orthorhombic HOF (P212121) | rVV10 (remark: without LO-TO splitting) | maximum zone-center phonon frequency (no LO-TO splitting): 3238 1/cm
monoclinic Na2HOCl (P21/m) | r2SCAN+D3(BJ)-ATM (remark: without LO-TO splitting) | maximum zone-center phonon frequency (no LO-TO splitting): 3787 1/cm
trigonal TiSn3C4 (P3m1) | r2SCAN (remark: without LO-TO splitting) | maximum zone-center phonon frequency (no LO-TO splitting): 724 1/cm
triclinic CaAuF5 (P-1), +1% (001) biaxial strain, out-of-plane dimension fixed | PBEsol (remark: without LO-TO splitting) | maximum zone-center phonon frequency (no LO-TO splitting): 598 1/cm
orthorhombic CaPd2Al (Pmmn) | PBEsol (remark: without LO-TO splitting) | maximum zone-center phonon frequency (no LO-TO splitting): 334 1/cm
Cd3Hg2STe4 (Imm2) | PET-OMAD-S (machine-learned potential) (remark: without LO-TO splitting) | maximum zone-center phonon frequency (no LO-TO splitting): 230 1/cm
10H-zinc(II) sulfide | PBEsol (remark: without LO-TO splitting) | maximum zone-center phonon frequency (no LO-TO splitting): 339 1/cm; vs lab value: ZnS (F-43m): highest zone-centre phonon = 278 cm⁻¹ (at 16 K, by Raman scattering)
Hf2PtS3Se3 (P3m1) | rVV10 (remark: without LO-TO splitting) | maximum zone-center phonon frequency (no LO-TO splitting): 309 1/cm
Hf2TiN2 (R3m) | PBEsol (remark: without LO-TO splitting) | maximum zone-center phonon frequency (no LO-TO splitting): 564 1/cm
hexagonal delafossite ScCuO2, +2% [0001] uniaxial strain | PBEsol (remark: without LO-TO splitting) | maximum zone-center phonon frequency (no LO-TO splitting): 709 1/cm
trigonal K2SnH6 (P-3m1) | MACE-MPA-0 (machine-learned potential) (remark: without LO-TO splitting) | maximum zone-center phonon frequency (no LO-TO splitting): 1476 1/cm
monoclinic ZrSe2Br2 (C2/m), (001) biaxial strain, ε = -2.4% | r2SCAN+D3(BJ) (remark: without LO-TO splitting) | maximum zone-center phonon frequency (no LO-TO splitting): 326 1/cm
orthorhombic Au2Cu (Immm), keeping the Au2Ag lattice | PBEsol (remark: without LO-TO splitting) | maximum zone-center phonon frequency (no LO-TO splitting): 117 1/cm
C15 TiCr2, -0.5% [111] uniaxial strain | HSE06 (remark: without LO-TO splitting) | maximum zone-center phonon frequency (no LO-TO splitting): 411 1/cm
orthorhombic InB4P5 (Imm2) | SevenNet-0 (machine-learned potential) (remark: without LO-TO splitting) | maximum zone-center phonon frequency (no LO-TO splitting): 646 1/cm
hexagonal V4GaSnC2 (P-6m2) | PET-OMat-S (machine-learned potential) (remark: without LO-TO splitting) | maximum zone-center phonon frequency (no LO-TO splitting): 660 1/cm
antiperovskite Sc3InN | optB88-vdW (remark: without LO-TO splitting) | maximum zone-center phonon frequency (no LO-TO splitting): 468 1/cm
tetragonal AgRuAu2 (I-4m2) | HSE12s (remark: doubtful: the run may have ended in a false, metastable or unconverged electronic or spin state; without LO-TO splitting) | maximum zone-center phonon frequency (no LO-TO splitting): 186 1/cm
RbKSeS (P3m1) | MACE-MPA-0 (machine-learned potential) (remark: without LO-TO splitting) | maximum zone-center phonon frequency (no LO-TO splitting): 334 1/cm
omega-titanium, uniaxially strained by +1.5% along [0001], zero transverse strain | PET-MAD-S 1.6 (machine-learned potential) (remark: without LO-TO splitting) | maximum zone-center phonon frequency (no LO-TO splitting): 211 1/cm
tetragonal WPt2Cu (P4/mmm), (100) biaxial strain, ε = +1.5% | LDA (remark: without LO-TO splitting) | maximum zone-center phonon frequency (no LO-TO splitting): 217 1/cm
rhombohedral CdAl4P4Te (R3m) | MACE-MPA-0 (machine-learned potential) (remark: without LO-TO splitting) | maximum zone-center phonon frequency (no LO-TO splitting): 421 1/cm
Z-phase NbCrN, -1% [001] uniaxial strain | HSE06 (remark: without LO-TO splitting) | maximum zone-center phonon frequency (no LO-TO splitting): 607 1/cm
tetragonal Y2PtO2 (I4/mmm) | PBEsol (remark: without LO-TO splitting) | maximum zone-center phonon frequency (no LO-TO splitting): 571 1/cm